* Ga2PAs (F-43m): PET-OMAD-S (machine-learned potential) atomic volume 21.4 Å3/atom
* WSSe (P-3m1), +1.5% equibiaxial strain in (0001): PBE+D3(BJ) E(ε) − E(0) 6.557 meV/atom, ⟨σ_∥⟩ (tension positive) 3.767 GPa
* Sc3Al2N5 (R-3m), -3% equibiaxial strain in (0001): DFT (PBE) calculated minimum direct band gap 1.249 eV
* GeSi2O6 (C2), +3% uniaxial strain parallel to [100]: DFT (r2SCAN) calculated minimum direct band gap 5.667 eV
* VNbO4 (Pmmm), +0.5% equibiaxial strain in (001): DFT (PBE) density of electronic states g(E) within roughly 0.4 eV on either side of the Fermi level 0.526 states/eV per atom, spin polarisation near the Fermi level 68.96 %, largest local magnetic moment (spin contribution) 1.573 μB, E(ε) − E(0) 0.667 meV/atom, ⟨σ_∥⟩ (tension positive) 2.346 GPa
* Sr2Ti2O3Se3 (Cmmm), at 4.5 GPa: DFT (PBE) longest O bond length in the first coordination shell 1.935 angstrom, volumetric strain -4.501 %
* BaAl2HfO6 (P21/m): MACE-MPA-0 (machine-learned potential) incompressibility 71 GPa
* ScBi2AlO6 (R3), +3% biaxial strain in the (0001) plane: DFT (PBE) a-axis lattice constant 5.773 angstrom, density ρ 7.245 g/cm^3, mean distance to the closest neighbouring atom 2.051 angstrom, shortest center-to-vertex distance in the O coordination polyhedron 1.943 angstrom, longest O bond length in the first coordination shell 2.066 angstrom
* Ta3Ge4Si2 (C222), +1% uniaxial strain parallel to [001]: DFT (r2SCAN) longest Ta bond length in the first coordination shell 2.896 angstrom, avg. transverse strain ε_T -0.188 %
* TiSSe (P3m1): DFT-LDA E_f -1.40 eV/atom
* In3GaP4 (Amm2), +0.75% equibiaxial strain in (001): DFT-LDA calculated minimum direct band gap 0.473 eV [experiment: In0.75Ga0.25P (P63mc): band gap = 1.6 eV (nanostructure, 10 K, photoluminescence assigned to band-to-band emission)]
* LiInO2 (P4/mmm), started as P4/mmm: TPSS (remark: doubtful: it includes the strain energy of another functional's geometry) E_f -1.43 eV/atom